DFT results

r2SCAN run on PdSi₂ (Fm3̄m) finished: volume per atom = 16.0 A^3/atom
PBEsol run on ordered Hg₀.₆Mg₀.₄Te (R3̄m) finished: volume per atom = 26.9 A^3/atom
rev-vdW-DF2 run on W₂MoS₄Te₂ (Cm) finished: hole effective mass mh* harmonically averaged over directions = 0.904 m_0
PET-MAD-S 1.6 (machine-learned potential) run on zircon-type ScVO₄ (I4₁/amd) finished: volume per atom = 11.8 A^3/atom; vs measured: volume = 11.79 Å³/atom (296 K, diffraction)
r2SCAN run on CuAgGeS₃ (Cm), -1.5% biaxial strain in the (001) plane finished: elastic strain energy = 2.450 meV per atom, mean in-plane stress σ∥ (positive = tensile) = -1.227 GPa
LDA run on full-Heusler TiRu₂Ga finished: volume per atom = 13.5 A^3/atom
rev-vdW-DF2 run on WSeS (C2/m), C2/m order with 55% unlike pairs finished: ΔHf = -0.76 eV per atom
HSE06 run on Ge₃C₄ (C2/m) finished: calculated min. direct gap = 1.816 eV
OFR2 run on MgSn₂O₃ (P3m1) finished: volume per atom = 17.5 A^3/atom
vdW-DF3-opt2 run on HfRh (P4/mmm), on the lattice of TiRh finished: calculated VBM–CBM gap = 0.00 eV; vs measured: unstrained HfRh (phase not stated): band gap = 0 eV (a metal, no gap)
r2SCAN run on La₂BiSbO₄Te₂ (Amm2) finished: ΔHf = -2.13 eV per atom
rVV10 run on AgCuTeO₄ (I4̄) finished: volume per atom = 15.4 A^3/atom
r2SCAN run on NbSTe (Imma) finished: volumetric mass density = 6.024 g cm⁻³, mean nearest-neighbour distance = 2.552 Å, a = 5.950 Å, b-axis lattice constant = 8.032 Å, length of lattice vector c = 5.827 Å, mean distance between the niobium site and the 2 closest atoms = 2.381 Å
LDA run on Ti₂TaCo (Ama2) (remark: doubtful: it includes the strain energy of another functional's geometry) finished: ΔHf = -0.17 eV per atom
GW (G0W0@r2SCAN) run on Hf₃GeO₈ (Cmmm) finished: calculated min. direct gap = 2.784 eV
mTASK run on Sb₂AsTe (C2/m), P2/m order with 50% unlike pairs finished: calculated VBM–CBM gap = 0.00 eV
PET-OMAD-S (machine-learned potential) run on ordered In₀.₅Al₁.₅NSb (Cmm2) finished: GH = 33.29 GPa, Young's modulus E in the Hill approximation = 86.94 GPa, isotropic Poisson ratio (VRH) = 0.306, polycrystalline longitudinal sound velocity = 4.864 km/s, transverse wave speed cT in a polycrystalline solid = 2.573 km/s, Debye temperature (elastic) = 319.3 K
AM05 run on Li₂MgI₄ (Cmmm) finished: electron effective mass = 0.46 m_0
r2SCAN run on WCu7 (I4/mmm) finished: ΔHf = 0.24 eV per atom
GFN1-xTB (tight binding) run on W₂MoSe₆ (P6̄m2) (remark: doubtful: it relaxed to a cell whose proportions differ from the given one's by over 8%) finished: hole effective mass mh* harmonically averaged over directions = 0.770 m_0
GW (G0W0@r2SCAN) run on CdPb₄S₄Se (R3m), +2.25% uniaxial strain along [11-20] finished: calculated min. direct gap = 0.931 eV
GW (G0W0@HSE06) run on ordered In₀.₆Al₀.₄P₀.₆Sb₀.₄ (Imm2), +0.5% uniaxial strain along [100] finished: calculated min. direct gap = 1.314 eV
PET-OMat-S (machine-learned potential) run on Hf₃Pt (Cmcm) finished: GH = 33.44 GPa, Young's modulus E in the Hill approximation = 92.21 GPa, isotropic Poisson ratio (VRH) = 0.379, polycrystalline longitudinal sound velocity = 3.419 km/s, transverse wave speed cT in a polycrystalline solid = 1.511 km/s, Debye temperature (elastic) = 184.9 K
r2SCAN run on Ta₇Cu₆ (R3̄m), +0.5% biaxial strain in the (0001) plane finished: strain perpendicular to the (0001) plane = -0.371 %